Simulation summary

[MACE-MPA-0+D3(BJ) (machine-learned potential)] SiCO4 (Cmmm): formation enthalpy = -1.11 eV atom⁻¹
[PET-OMat-S (machine-learned potential)] ordered CuS0.75Se0.25 (P3m1), P = 3 GPa: cell volume per atom = 17.7 A^3/atom
[PBE0] Ga3Al2As5 (R3m): theoretical E_g (direct) = 2.012 eV; vs measured: Al0.40Ga0.60As (alloy, F-43m): band gap = 1.92 eV (film, 296 K, band-edge photoluminescence peak energy, composition by AES)
[DFT (PBEsol)] HoFe2Sn2 (I4/mmm): N(E) within ~0.2 eV of E_F = 1.682 states/eV per atom, spin polarization P close to the Fermi level = -58.39 %, maximum spin magnetic moment on a single atom = 3.607 Bohr magnetons
[DFT (PBEsol)] ordered Ge0.9Si0.1 (R3m), -1.5% biaxial strain in (0001), no Poisson relaxation: avg. NN distance r_NN = 2.411 Å, shortest bond length from Ge to its first coordination sphere = 2.387 Å, distance from Ge to its farthest first-shell neighbor = 2.446 Å
[DFT (PBEsol)] Al3Ta3C4 (P-3m1), at 5 GPa: cell volume per atom = 12.2 A^3/atom
[DFT-LDA] SnCdSeTe (R3m): cell volume per atom = 26.2 A^3/atom
[PBE+D3] Zn5C2Te (P-62m): formation enthalpy = 0.35 eV atom⁻¹
[DFT-LDA] Pb2CoZnS4 (P4/mmm): theoretical VBM–CBM gap = 0.00 eV
[revPBE] VAlO3 (R32), +2% uniaxial strain along [11-20]: N(E) within ~0.2 eV of E_F = 0.496 states/eV per atom, spin polarization P close to the Fermi level = 100 %, maximum spin magnetic moment on a single atom = 1.822 Bohr magnetons
[PBE+D3(BJ)] ZnCu3O4 (I4mm), constrained to the ZnSn3O4 lattice: theoretical VBM–CBM gap = 0.00 eV
[PET-MAD-S 1.6 (machine-learned potential)] InBNSb (P3m1), (0001)-plane biaxial strain: +2.4% (remark: without LO-TO splitting): highest phonon wavenumber at q = 0 (without LO–TO splitting) = 884 cm⁻¹
[SCAN] Nb5MoC3B3 (P3m1), P = 7.5 GPa: N(E) within ~0.4 eV of E_F = 0.406 states/eV per atom
[MACE-MPA-0 (machine-learned potential)] SnSi5C6 (P3m1): lowest optical-branch frequency at the BZ center (negative for an imaginary mode) = 85.24 cm⁻¹
[DFT (PBEsol)] HfTiN2Cl2, sheet, on the lattice of HfZrN2Cl2 (remark: doubtful): conduction band minimum below the vacuum level = 5.55 eV
[SevenNet-l3i5 (machine-learned potential)] Mn3GeC (Pm-3m): cell volume per atom = 10.9 A^3/atom; vs measured: Mn3GeC (I4/mcm): volume = 11.68 Å³/atom (diffraction)